First-principles data

Compound  Space group  Case  measured  Method  Calculated band gap [eV]
Sr  Im-3m  (001) surface, 16.3 Å film  bulk Sr (Fm-3m): band gap 0 eV (a metal, no gap)  LDA  0.00